First-principles data

Task: estimate the PBEsol result for Mg4CdS5 (I-4m2).
Answer: minimum optical phonon frequency ω<sub>min</sub> at the Γ point (imaginary modes negative) 52.51 cm^-1

Q: What does PBEsol give for a (100) slab of Tl<sub>2</sub>ZnGeSe<sub>4</sub> (I-42m, #121) (t<sub>film</sub> = 11.9 Å)?
A: The average distance from each atom to its closest neighbor is 2.597 angstrom, the height difference between the highest and lowest nuclei in the film is 10.43 angstrom and the min. internuclear distance is 2.357 angstrom.

Task: estimate the vdW-DF-cx result for W3Al5 (Pmmm).
Answer: density of states N(E) averaged over approximately E<sub>F</sub> ± 0.4 eV 0.535 states/eV per atom

Task: estimate the HSE06 result for 2H-aluminum nitride.
Answer: calculated E<sub>gap</sub> 5.4 eV
As measured, it has a band gap of 6.2 eV (adamantine, 300 K).

Task: estimate the optB86b-vdW result for a (110) slab of nickel oxide (Fm-3m, #225) (t<sub>film</sub> = 7.4 Å) (remark: not the ground state; doubtful).
Answer: work function 4.8 eV
In experiments on NiO (NaCl type, Fm-3m), the work function is 5.55 eV.

Q: What does HSE03 give for a (10-10) slab of Pb<sub>3</sub>STe<sub>2</sub> (P-3m1, #164) (t<sub>film</sub> = 3.9 Å)?
A: The calculated E<sub>gap</sub> is 0.3 eV.

Q: What does LDA give for YCI (C2/m, #12)?
A: The average volume per atom is 23 Å³ per atom.
Experiment gives YCI (C2/m) a volume of 24.03 Å³/atom (diffraction).

Q: What does PBE give for the (010) surface of NaLaGa8 (C2/m) (4.4 Å film)?
A: The γ<sub>surf</sub> is 0.7 J m-2.

Q: What does PBE give for an As<sub>Se</sub> center (site 2 of 5) in Cd<sub>4</sub>Hg<sub>2</sub>SSe<sub>5</sub> (P3m1, #156) (1 out of 15)?
A: The ΔE<sub>sub</sub> is 2.0 eV.

Task: estimate the PBE result for a V<sub>N</sub><sup>0</sup> center (site 2 of 2) in β-diniobium nitride (27-atom supercell, Nb-rich conditions) (remark: doubtful: it includes the strain energy of another functional's geometry).
Answer: E<sub>form</sub> 0.9 eV

Task: estimate the PBE result for a (110) slab of ordered Zr<sub>0.5</sub>Ti<sub>0.5</sub>N (P4/mmm, #123) (t<sub>film</sub> = 11.0 Å).
Answer: density of states N(E) averaged over approximately E<sub>F</sub> ± 0.2 eV 0.409 states/eV per atom

Q: What does PBE give for a (100) slab of yttrium scandium aluminum nitride (YSc<sub>2</sub>Al<sub>2</sub>N<sub>5</sub>) (C2/m, #12) (t<sub>film</sub> = 18.4 Å)?
A: The average distance from each atom to its closest neighbor is 2.063 angstrom, the height difference between the highest and lowest nuclei in the film is 17.21 angstrom and the min. internuclear distance is 1.826 angstrom.

Q: What does MS2 give for a Li<sub>i</sub><sup>0</sup> center in hafnium tin oxide (HfSn<sub>3</sub>O<sub>8</sub>) (P2/m, #10) (24-atom supercell, referenced to the pure elements) (remark: doubtful: it includes the strain energy of another functional's geometry)?
A: The E<sub>form</sub> is -0.9 eV.

Q: What does PBE+D3(BJ) give for a (101) slab of cupric oxide (P4<sub>2</sub>/mmc, #131) (t<sub>film</sub> = 5.1 Å)?
A: The density of states N(E) averaged over approximately E<sub>F</sub> ± 0.2 eV is 0.707 states/eV per atom.

Q: What does PBEsol give for a (001) slab of C11b TaNi<sub>2</sub> (t<sub>film</sub> = 3.9 Å)?
A: The average distance from each atom to its closest neighbor is 2.583 angstrom, the height difference between the highest and lowest nuclei in the film is 2.653 angstrom and the min. internuclear distance is 2.583 angstrom.

Task: estimate the optB88-vdW result for a (110) surface slab of intermetallic YPtCd (approximately 8 Å thick).
Answer: density of states N(E) averaged over approximately E<sub>F</sub> ± 0.2 eV 0.632 states/eV per atom